Simulation summary

Task: estimate the rigid-ion Morse (force field) result for GeO2 (space group I41/amd).
Answer: average volume per atom 10.2 Å³/atom
Experiment gives GeO2 (P42/mnm) a volume of 9.26 Å³/atom (diffraction).

Task: estimate the LDA result for CdSnS$_2$ (space group P4mm).
Answer: average volume per atom 22.6 Å³/atom

Q: What does PBEsol give for cubic PbTiO3 (space group Pm-3m) (started as Pm-3m)?
A: The average volume per atom is 12.0 Å³/atom.
Experiment gives PbTiO3 (P4mm) a volume of 12.66 Å³/atom (90 K, diffraction).

Q: What does PET-MAD-S 1.6 (machine-learned potential) give for BiSbTe$_3$ (space group C2) (remark: doubtful: it relaxed to a cell whose proportions differ from the given one's by over 8%)?
A: The average volume per atom is 37.4 Å³/atom.

Q: What does r2SCAN give for ordered ScIn$_{0.5}$Al$_{0.5}$O$_3$ (space group R3) (external pressure of 4 GPa)?
A: The average volume per atom is 10.9 Å³/atom.

Q: What does rev-vdW-DF2 give for WNb$_3$S$_7$Se (space group P3m1) (external pressure of 1.5 GPa)?
A: The average volume per atom is 18.8 Å³/atom.

Q: What does PBEsol give for In$_2$BP$_2$As (space group P3m1)?
A: The average volume per atom is 21.4 Å³/atom.

Q: What does GFN1-xTB (tight binding) give for ZrTi$_5$N$_6$ (space group C2/m) (under biaxial strain of -3% in the (001) plane)?
A: The average volume per atom is 8.9 Å³/atom.

Task: estimate the WC result for delta-tungsten mononitride (space group P-6m2) (under biaxial strain of +1% in the (0001) plane).
Answer: average volume per atom 10.3 Å³/atom
Measurements on unstrained WN (P-6m2) find a volume of 10.23 Å³/atom (diffraction).

Task: estimate the MACE-MPA-0 (machine-learned potential) result for AlIn$_5$NAs$_5$ (space group Pm).
Answer: average volume per atom 25.6 Å³/atom

Task: estimate the PET-OMAD-S (machine-learned potential) result for CdHgTe2 (space group P3m1).
Answer: average volume per atom 34.4 Å³/atom

Q: What does PBE give for ordered Cs$_{0.5}$K$_{0.5}$F (space group P4/mmm)?
A: The average volume per atom is 24.8 Å³/atom.